Task: estimate the DFT-r2SCAN result for In2GaBP3Sb (Amm2).
Answer: volume 22.3 Å³ per atom

Task: estimate the WC result for Sn2Si3Se6 (C2).
Answer: volume 23.9 Å³ per atom

Q: What does AM05 give for YZrSn4 (F-43m)?
A: The volume is 25.2 Å³ per atom.

Task: estimate the MACE-MPA-0 (machine-learned potential) result for lonsdaleite-type Sn.
Answer: volume 35.6 Å³ per atom
Experimentally, Sn (I41/amd) has a volume of 27.06 Å³/atom (298 K, diffraction).